Computed values

IrRh5Al8 in P2/m, +0.75% biaxial strain in the (001) plane; r²SCAN; lattice constant a: 7.203 Å; lattice constant b: 4.223 Å; lattice constant c: 7.239 Å; density: 7.414 g/cm³; mean distance to the nearest neighbour: 2.516 Å; shortest distance from Al to its first shell of neighbours: 2.497 Å
Bi3S3O2 in I4/mmm; HSE06+D3; lattice constant a: 3.916 Å; lattice constant c: 42.58 Å; density: 7.681 g/cm³; mean distance to the nearest neighbour: 2.392 Å; shortest distance from O to its first shell of neighbours: 2.326 Å; longest distance from O to its first shell of neighbours: 2.327 Å; vs experiment: a = 3.967, c = 41.285 Å (diffraction)
C4H10N12O8 in C2/c; r2SCAN+D3(BJ); lattice constant a: 26.52 Å; lattice constant b: 4.638 Å; lattice constant c: 10.87 Å; density: 1.761 g/cm³; mean distance to the nearest neighbour: 1.171 Å; β of the conventional cell: 92.00 °
Sc4O in Cmce; r²SCAN; lattice constant a: 6.489 Å; lattice constant b: 11.54 Å; lattice constant c: 5.213 Å; density: 3.332 g/cm³; mean distance to the nearest neighbour: 2.241 Å; shortest distance from Sc to its first shell of neighbours: 2.241 Å
SrLaAgSTe2 in Cmcm; r²SCAN; lattice constant a: 4.467 Å; lattice constant b: 14.65 Å; lattice constant c: 10.95 Å; density: 5.763 g/cm³; mean distance to the nearest neighbour: 2.825 Å
NaBrF6 in R-3m; PBEsol (remark: doubtful); lattice constant a: 5.360 Å; lattice constant c: 14.97 Å; mean distance from the Na site to its 12 nearest neighbours: 3.016 Å
Ti2CuAl2 in I4mm; r²SCAN; lattice constant a: 2.848 Å; lattice constant c: 18.46 Å; density: 4.728 g/cm³; mean distance to the nearest neighbour: 2.673 Å; shortest distance from Al to its first shell of neighbours: 2.522 Å; longest distance from Al to its first shell of neighbours: 2.848 Å
TaNb5P6 in Amm2, -3% biaxial strain in the (100) plane; r²SCAN; lattice constant a: 6.787 Å; lattice constant b: 3.228 Å; lattice constant c: 16.80 Å; density: 7.502 g/cm³; mean distance to the nearest neighbour: 2.520 Å; shortest distance from Nb to its first shell of neighbours: 2.521 Å
ScBiO3 in Cc, at 10 GPa; PBEsol; lattice constant a: 9.548 Å; lattice constant b: 5.539 Å; lattice constant c: 9.837 Å; density: 8.089 g/cm³; mean distance to the nearest neighbour: 2.076 Å; shortest distance from Sc to its first shell of neighbours: 2.035 Å
AgSbSe in Pnma, +1.6% uniaxial strain along [001]; HSE06; lattice constant a: 12.85 Å; lattice constant b: 4.298 Å; lattice constant c: 6.480 Å; density: 5.727 g/cm³; mean distance to the nearest neighbour: 2.588 Å; shortest distance from Sb to its first shell of neighbours: 2.552 Å
GeSi4C in Imm2, +1.6% uniaxial strain along [010]; r²SCAN; lattice constant a: 3.630 Å; lattice constant b: 11.07 Å; lattice constant c: 5.104 Å; density: 3.190 g/cm³; mean distance to the nearest neighbour: 2.079 Å; shortest distance from Si to its first shell of neighbours: 1.904 Å
Nb2Ti3V4 in P-3m1, -1% biaxial strain in the (0001) plane; r²SCAN; lattice constant a: 4.622 Å; lattice constant c: 7.534 Å; density: 6.353 g/cm³; mean distance to the nearest neighbour: 2.402 Å; shortest distance from V to its first shell of neighbours: 2.216 Å; longest distance from V to its first shell of neighbours: 2.811 Å